When L12 TiIr₃ (space group Pm-3m, cubic) is calculated with r2SCAN+rVV10, the mean atomic volume is 14 Å^3/atom. When TiIr3 (Pm-3m) is measured, the volume is 14.36 Å³/atom (diffraction). When tetragonal GeP (space group I4mm) is calculated with WC, the mean atomic volume is 18 Å^3/atom. Experimentally, GeP (C2/m) has a volume of 20.75 Å³/atom (90 K, diffraction). When Nb3In (space group Pm-3n) is calculated with r²SCAN, the mean atomic volume is 19 Å^3/atom. Experimentally, it has a volume of 18.64 Å³/atom (diffraction). We ran PBEsol on orthorhombic barium strontium titanium oxide BaSrTi₂O₆ (space group Pmm2, orthorhombic) (2:2 superlattice) and found that its mean atomic volume is 12 Å^3/atom. When tetragonal intermetallic NbTiWCo (space group P4mm, tetragonal) is calculated with PBEsol, the mean atomic volume is 15 Å^3/atom. We ran rVV10 on hexagonal niobium telluride NbTe₂ (space group P-6m2, hexagonal) and found that its mean atomic volume is 28 Å^3/atom. In experiments on NbTe2 (C2/m), the volume is 26.20 Å³/atom (diffraction). We ran mBEEF on MgLa2CoCd (space group P4/mmm) and found that its mean atomic volume is 27 Å^3/atom. When tetragonal intermetallic Sc₄RuCo (space group I422, tetragonal) is calculated with PBEsol, the mean atomic volume is 19 Å^3/atom. When orthorhombic vanadium boride V₂B₃ (space group Cmcm, orthorhombic) is calculated with HSE06, the mean atomic volume is 8 Å^3/atom. When V2B3 (Cmcm) is measured, the volume is 8.41 Å³/atom (diffraction). When monoclinic intermetallic Au₄TiCu (space group C2/m, monoclinic) (2:2 superlattice) is calculated with PBEsol, the mean atomic volume is 16 Å^3/atom. We ran r2SCAN+D3(BJ) on rhombohedral niobium selenide NbSe₂ (space group R-3m, rhombohedral) and found that its mean atomic volume is 22 Å^3/atom. In experiments on NbSe2 (P-6m2), the volume is 21.56 Å³/atom (diffraction). When hcp Au is calculated with r²SCAN, the mean atomic volume is 18 Å^3/atom. Experimentally, Au (P63/mmc) has a volume of 17.77 Å³/atom (diffraction). We ran r²SCAN on hexagonal ordered AlSb₀.₅As₀.₅ (space group P-6m2, hexagonal) (1:1 superlattice) and found that its mean atomic volume is 21 Å^3/atom. We ran MACE-MPA-0 (machine-learned potential) on CsAuSe2 (space group P4/mbm) and found that its mean atomic volume is 35 Å^3/atom. When tetragonal SrCaGe₂O₆ (space group P4/mmm, tetragonal) (1:1 superlattice) is calculated with HSE06, the mean atomic volume is 11 Å^3/atom. We ran r²SCAN on MnP-type ZrTe (space group Pnma) and found that its mean atomic volume is 25 Å^3/atom. Measurements on it find a volume of 24.20 Å³/atom (293 K, diffraction). When cubic ReSSe (space group F-43m, cubic) is calculated with r²SCAN, the mean atomic volume is 19 Å^3/atom. We ran r²SCAN on tetragonal ordered NbAl₀.₅Ga₀.₅ (space group I-4m2, tetragonal) (1:1 superlattice) and found that its mean atomic volume is 17 Å^3/atom. We ran HSE06 on monoclinic rhenium aluminum gallium silicide Re₂AlGaSi₂ (space group P2₁/m, monoclinic) (2:2 superlattice) and found that its mean atomic volume is 13 Å^3/atom. When orthorhombic vanadium tin oxide VSnO₄ (space group Cmmm, orthorhombic) (1:1 superlattice) is calculated with r²SCAN, the mean atomic volume is 11 Å^3/atom. When tetragonal HfZrGe₂Se₈ (space group I-4, tetragonal) is calculated with PET-OMAD-S (machine-learned potential), the mean atomic volume is 22 Å^3/atom. When C54 TiSi₂ (space group Fddd, orthorhombic) is calculated with r2SCAN+D3(BJ)+SOC, the mean atomic volume is 14 Å^3/atom. When it is measured, the volume is 14.14 Å³/atom (diffraction). We ran PBEsol on monoclinic intermetallic NiPtAu₂Ag₄ (space group Pm, monoclinic) (1:1 superlattice) and found that its mean atomic volume is 16 Å^3/atom. When rock-salt ZnO (space group Fm-3m) is calculated with vdW-DF, the mean atomic volume is 11 Å^3/atom. When ZnO (P63mc) is measured, the volume is 11.90 Å³/atom (293 K, diffraction).